Simulation summary

Crystal & Symmetry & Case & Method & Cell volume per atom [A^3/atom] & expt. \\
\hline
C$_{4}$CaN$_{4}$S$_{4}$Zn & P1, triclinic & - & DFT (r2SCAN) & 23.3 & - \\
CoLiSe$_{2}$ & P-3m1, trigonal & - & DFT (r2SCAN) & 16.6 & - \\
BaPd2Cd & R-3m & no spin & DFT (r2SCAN) & 22.3 & - \\
β-gallium(II) sulfide & - & - & vdW-DF-cx & 21.6 & volume 21.57 Å³/atom (diffraction) \\
Cl$_{4}$HgLi$_{2}$ & I-42m, tetragonal & - & DFT (PBEsol) & 24.5 & - \\
silver tetraiodomercurate & P-42m, tetragonal & - & DFT (r2SCAN) & 38.5 & volume 36.41 Å³/atom (diffraction) \\
CsRbPtC2 & P3m1 & - & r2SCAN+rVV10 & 27.2 & - \\
lithium tetrachloroaluminate & I4$_{1}$/a, tetragonal & - & r2SCAN+rVV10 & 24.2 & LiAlCl4 (P21/c): volume 24.63 Å³/atom (diffraction) \\